Calculations on Ge3As4 [#215] with DFT-LDA yield a shear modulus (Hill average) of 33.13 GPa, a Young's modulus (Hill average) of 83.65 GPa, an elastic constant C11 of 91.45 GPa, an elastic constant C12 of 42.23 GPa, an elastic constant C44 of 40.44 GPa and a Poisson's ratio (Hill average) of 0.262.

With MACE-MPA-0 (machine-learned potential), we obtain for ScAlO3 [C2/m] a shear modulus (Hill average) of 80.97 GPa and a Young's modulus (Hill average) of 207.9 GPa. Experimentally, ScAlO3 (perovskite, Pnma) has a shear modulus of 140 GPa (isotropic aggregate value).

Calculations on MoCo2 [#227] with SevenNet-0 (machine-learned potential) yield a shear modulus (Hill average) of 63.73 GPa, a Young's modulus (Hill average) of 177.0 GPa, an elastic constant C11 of 329.9 GPa, an elastic constant C12 of 233.4 GPa and an elastic constant C44 of 76.78 GPa.

Calculations on TiTaNi4 [F-43m] with EAM (force field) yield a shear modulus (Hill average) of 70.30 GPa, a Young's modulus (Hill average) of 184.7 GPa, an elastic constant C11 of 241.0 GPa, an elastic constant C12 of 126.9 GPa and an elastic constant C44 of 80.84 GPa.

Calculations on InB2Sb3 [#44] with PET-MAD-S 1.6 (machine-learned potential) yield a shear modulus (Hill average) of 46.17 GPa and a Young's modulus (Hill average) of 114.6 GPa.

With PET-MAD-S 1.6 (machine-learned potential), we obtain for PbZrO3 [#221] (at 5 GPa) a shear modulus (Hill average) of 90.33 GPa, a Young's modulus (Hill average) of 234.0 GPa, an elastic constant C11 of 367.6 GPa, an elastic constant C12 of 102.1 GPa, an elastic constant C44 of 69.50 GPa and a Poisson's ratio (Hill average) of 0.295. Measurements on PbZrO3 (cubic perovskite, Pm-3m) at ambient pressure find a C11 of 212.3 GPa (single crystal, paraelectric phase, about 151 K above the antiferroelectric transition, Brillouin light scattering) and a C44 of 71.3 GPa (single crystal, paraelectric phase, about 151 K above the antiferroelectric transition, Brillouin light scattering).

Calculations on Cd3MgS3Se [#156] with PET-OMat-S (machine-learned potential) yield a shear modulus (Hill average) of 16.91 GPa, a Young's modulus (Hill average) of 45.68 GPa, an elastic constant C11 of 74.60 GPa, an elastic constant C12 of 42.38 GPa, an elastic constant C13 of 35.83 GPa and an elastic constant C33 of 81.57 GPa.

With DFT (PBE), we obtain for tetragonal WO3 [#129] a shear modulus (Hill average) of 90.88 GPa, a Young's modulus (Hill average) of 228.2 GPa, an energy relative to the P6/mmm structure of -26.03 meV/atom, a Poisson's ratio (Hill average) of 0.256 and a longitudinal speed of sound in a polycrystal of 6.423 km/s.

Calculations on B1 PbSe with r2SCAN meta-GGA yield a shear modulus (Hill average) of 30.52 GPa, a Young's modulus (Hill average) of 76.99 GPa, an elastic constant C11 of 134.0 GPa, an elastic constant C12 of 13.60 GPa and an elastic constant C44 of 18.66 GPa. Experimentally, it has a shear modulus of 25.9 GPa (clausthalite), a Young's modulus of 65.2 GPa (300 K, ultrasonic pulse-echo), a C11 of 124 GPa (cubic), a C12 of 19.7 GPa (rock salt, 77.4 K) and a C44 of 15.9 GPa (rock salt, 298 K).

Calculations on FeAuNi2 [#166] with SevenNet-0 (machine-learned potential) yield a shear modulus (Hill average) of 25.89 GPa, a Young's modulus (Hill average) of 73.05 GPa, an elastic constant C11 of 222.2 GPa, an elastic constant C12 of 151.5 GPa, an elastic constant C13 of 83.62 GPa and an elastic constant C33 of 176.2 GPa.

With SevenNet-l3i5 (machine-learned potential), we obtain for YSc4InN6 [#5] a shear modulus (Hill average) of 108.7 GPa and a Young's modulus (Hill average) of 271.3 GPa.

With GFN1-xTB (tight binding), we obtain for InGa2P3 [I-4m2] a shear modulus (Hill average) of 34.92 GPa, a Young's modulus (Hill average) of 90.21 GPa, an elastic constant C11 of 123.8 GPa, an elastic constant C12 of 35.37 GPa, an elastic constant C13 of 56.23 GPa and an elastic constant C33 of 106.0 GPa.

With DFT (PBEsol), we obtain for GaBP2 [P-4m2] a shear modulus (Hill average) of 83.95 GPa, a Young's modulus (Hill average) of 203.2 GPa, an elastic constant C11 of 234.1 GPa, an elastic constant C12 of 34.66 GPa and an elastic constant C13 of 72.35 GPa.

Calculations on Se [#152] with PET-MAD-S 1.6+D3(BJ) (machine-learned potential) (remark: doubtful: it relaxed to a cell whose proportions differ from the given one's by over 8%) yield a shear modulus (Hill average) of 7.96 GPa, a Young's modulus (Hill average) of 19.82 GPa, an elastic constant C11 of 14.83 GPa, an elastic constant C12 of 4.73 GPa, an elastic constant C13 of 9.09 GPa and an elastic constant C33 of 69.64 GPa. Experimentally, it has a shear modulus of 9.2 GPa (hexagonal, 300 K, Voigt-Reuss-Hill average of measured single-crystal constants), a Young's modulus of 23.4 GPa (hexagonal, isotropic average of single-crystal elastic constants, ultrasonics), a C11 of 18.7 GPa (hexagonal, single crystal, 300 K), a C12 of 6.6 GPa (single crystal), a C13 of 26.2 GPa (hexagonal, single crystal, 300 K) and a C33 of 74.1 GPa.

With MACE-MPA-0+D3(BJ) (machine-learned potential), we obtain for InGaS2 [P3m1] a shear modulus (Hill average) of 19.43 GPa, a Young's modulus (Hill average) of 47.83 GPa, an elastic constant C11 of 80.32 GPa, an elastic constant C12 of 26.76 GPa, an elastic constant C13 of 0.90 GPa and an elastic constant C33 of 58.77 GPa.

Calculations on Mg3HgO4 [#10] with r2SCAN meta-GGA yield a shear modulus (Hill average) of 66.99 GPa, a Young's modulus (Hill average) of 175.3 GPa, a Poisson's ratio (Hill average) of 0.308, a longitudinal speed of sound in a polycrystal of 6.095 km/s and a transverse speed of sound in a polycrystal of 3.210 km/s.